Ca2CuO2Cl2 (I4/mmm): calculated and measured properties

Volume
- experiment: 15.99 Å³/atom (diffraction)
- calculated, PET-OMAD-S (machine-learned potential): 15.61 Å³/atom
- calculated, r2SCAN+U: 16.11 Å³/atom
- calculated, rev-vdW-DF2: 15.9 Å³/atom
- calculated, PBE+D3(BJ): 15.95 Å³/atom
- calculated, PET-OMat-S (machine-learned potential): 16.77 Å³/atom
- calculated, GGA-PBE: 16.64 Å³/atom
- calculated, HSE: 16.64 Å³/atom
- calculated, r²SCAN: 16.11 Å³/atom
- calculated, DFT-LDA: 14.88 Å³/atom
- calculated, SevenNet-0 (machine-learned potential): 16.63 Å³/atom
- calculated, r2SCAN+rVV10: 15.72 Å³/atom
- calculated, GGA-PBEsol: 15.62 Å³/atom
- calculated, MACE-MPA-0 (machine-learned potential): 16.94 Å³/atom

Magnon bandwidth
- experiment: 320 meV (highest magnon energy, at 15 K, by resonant inelastic x-ray scattering, on a single crystal)
- calculated, r2SCAN linear response: 527 meV
- calculated, r²SCAN: 517 meV

Highest zone-center phonon (calculated without LO-TO splitting)
- experiment: 612.4 cm⁻¹ (powder, infrared absorption)
- calculated, r²SCAN: 630 cm⁻¹